## rhombohedral Ag₈SeF₆ (R3̄, no. 148)
SevenNet-0 (machine-learned potential) results
cell volume per atom: 15.9 A^3/atom

## monoclinic MgCu₂SnSSe₃ (Cm, no. 8)
hybrid DFT (HSE06) results
cell volume per atom: 23.4 A^3/atom

## Cu2HgSnS4 (I-42m), -0.75% biaxial strain in the (001) plane
r²SCAN+SOC results
cell volume per atom: 21.2 A^3/atom

## tetragonal zircon BVO (I4₁/amd, no. 141), +1.5% biaxial strain in the (001) plane
DFT (r2SCAN) results
cell volume per atom: 14.6 A^3/atom
experimental value: unstrained BiVO4 (I41/amd): volume 14.63 Å³/atom (diffraction)